With GGA-PBE, we obtain for Pb₄SeS₃ (Pm-3m) a theoretical minimum vertical band gap of 0.421 eV. Calculations on BaAl₂ZrO₆ (P4/mmm) with PET-OMat-S (machine-learned potential) (remark: without LO-TO splitting) yield an ω_max(Γ) of 834 cm^-1. With GGA-PBEsol, we obtain for W₃Al₅ (P4/mmm) a density of states within about 0.2 eV of the Fermi energy of 0.610 states/eV per atom. Calculations on CoNiIn₂ (P4/mmm) (+2% biaxial strain in the (100) plane, other dimensions held) with WC yield a density of states within about 0.2 eV of the Fermi energy of 0.579 states/eV per atom, an average Fermi velocity of 4.543 10⁵ m/s, a spin polarization near the Fermi level of -4.10 % and a maximum spin magnetic moment on a single atom of 0.594 Bohr magnetons. Calculations on In₃GaAs₄ (Amm2) (at 6 GPa) with GGA-PBE yield a cell volume per atom of 25.6 Å3/atom. With LAK, we obtain for HfNb3O8 (Immm) (+3.6% biaxial strain in the (010) plane) a density of states within about 0.4 eV of the Fermi energy of 0.370 states/eV per atom. With HSE06@PBE, we obtain for W₃MoS₈ (Pmm2) (+1.6% biaxial strain in the (010) plane) a theoretical minimum vertical band gap of 2.024 eV. When Mo0.25W0.75S2 (alloy, P63/mmc) is measured, the band gap is 2.27 eV (1 layer, 300 K, scanning tunnelling spectroscopy). Calculations on Mg₂SnSiO₆ (R3) (+2.25% biaxial strain in the (10-10) plane) with PBE0@PBE yield a theoretical minimum vertical band gap of 5.672 eV. With PET-MAD-S 1.6 (machine-learned potential), we obtain for HfMoNb₂N₄ (Pmm2) a cell volume per atom of 10.7 Å3/atom. Calculations on SrMn2Nb2O9 (Cmc21) with PBE+U yield a maximum spin magnetic moment on a single atom of 3.950 Bohr magnetons. Calculations on ScInAl2N4 (P3m1) (-2.25% biaxial strain in the (11-20) plane) with GW (G0W0@PBE) yield a theoretical band gap of 2.70 eV. Calculations on CoFe (Cm) with LDA yield a total magnetic moment per atom of 2.21 μB/atom. In the lab, CoFe (Pm-3m) shows a saturation moment per atom of 2.42 μB (ordered alloy). Calculations on Ba₂TiPbO₆ (Amm2) with r²SCAN yield a cell volume per atom of 14.6 Å3/atom. Calculations on ScGaO₃ (R-3) with TPSS (remark: doubtful: it includes the strain energy of another functional's geometry) yield a formation enthalpy of -2.73 eV/atom. With HSE06@PBE, we obtain for Zn₂SSe (Cm) (+1.8% shear strain between [001] and [010]) a theoretical band gap of 2.76 eV. With GGA-PBEsol, we obtain for HfZr₃Se₈ (Pmm2) a theoretical band gap of 0.27 eV.